Simulation summary

HSEsol gives NaI (Fm-3m) a Debye temperature of 164 K. Experimentally, it has a Debye temperature of 167 K (NaCl structure, 298 K, from elastic constants, from room-temperature elastic constants). r2SCANh gives YbIn3 (Pm-3m) a Debye temperature of 219 K. r2SCAN0 predicts that EuIn2As2 (P63/mmc) has a Debye temperature of 260 K. B3LYP predicts that fluorite-type LuH2 (Fm-3m) has a Debye temperature of 396 K. When it is measured, the Debye temperature is 361 K. PBE0 gives hcp Re a Debye temperature of 417 K. Measurements on it find a Debye temperature of 430 K (hcp). B3LYP predicts that tetragonal AgGaS2 has a Debye temperature of 270 K. When it is measured, the Debye temperature is 255 K (T → 0 K). HSE06+D3 predicts that alpha-Ca has a Debye temperature of 244 K. As measured, it has a Debye temperature of 226 K (calorimetric, fitted to heat capacity curve). r²SCAN gives c-BP a Debye temperature of 1097 K. In the lab, it shows a Debye temperature of 985 K. B3LYP predicts that NbFeSb half-Heusler has a Debye temperature of 393 K. As measured, NbFeSb (F-43m) has a Debye temperature of 375 K (polycrystal, calorimetric, C/T vs T² fit below 11 K). r2SCANh gives rock-salt MgO a Debye temperature of 967 K. In the lab, it shows a Debye temperature of 946 K (periclase, single crystal). PBE0 predicts that rock-salt EuS (Fm-3m) has a Debye temperature of 278 K. Measurements on it find a Debye temperature of 276 K (NaCl type, from elastic constants). r2SCAN0 gives yttrium gallium garnet (Y3Ga5O12) a Debye temperature of 599 K. In experiments on Y3Ga5O12 (Ia-3d), the Debye temperature is 585 K (garnet, from elastic constants). HSE06 predicts that fluorite CdF2 (Fm-3m) has a Debye temperature of 314 K. Measurements on it find a Debye temperature of 317 K (CaF2 type, 298 K, diffraction, X-ray Debye-Waller factors). PBE0 gives YNiC2 (Amm2) a Debye temperature of 620 K. Measurements on YNiC2 (Cm) find a Debye temperature of 620 K (polycrystal, calorimetric, relaxation calorimetry). PBE0 gives rock-salt RbBr (Fm-3m) a Debye temperature of 136 K. Experiment gives RbBr (Fm-3m) a Debye temperature of 131 K (calorimetric, limit T to 0 K). HSEsol predicts that chalcopyrite CdSnAs2 (I-42d) has a Debye temperature of 243 K. Measurements on it find a Debye temperature of 234.4 K (T -> 0 K). r2SCAN0 gives tellurobismuthite (Bi2Te3) a Debye temperature of 132 K. In the lab, it shows a Debye temperature of 155 K (calorimetric, near 0 K, from T^3 law). HSEsol gives monoclinic Cu2GeS3 a Debye temperature of 365 K. Experiment gives Cu2GeS3 (Cc) a Debye temperature of 254 K (300 K). B3LYP gives rock-salt KBr (Fm-3m) a Debye temperature of 170 K. Experiment gives it a Debye temperature of 172 K (from elastic constants). PBE0 gives Ba2NiWO6 (Fm-3m) a Debye temperature of 439 K. HSEsol gives Ni2NbSn (Fm-3m) a Debye temperature of 350 K. When it is measured, the Debye temperature is 208 K (Heusler). HSE06+D3 gives alpha-La2S3 a Debye temperature of 327 K. Experimentally, it has a Debye temperature of 317 K (α). B3LYP predicts that GdRh2Si2 (I4/mmm) has a Debye temperature of 434 K. r2SCAN0 gives Co2SiO4 (Pnma) a Debye temperature of 567 K. Experiment gives Co2SiO4 (Pnma) a Debye temperature of 548 K (single crystal, from elastic constants, mean sound speed from measured single-crystal elastic constants).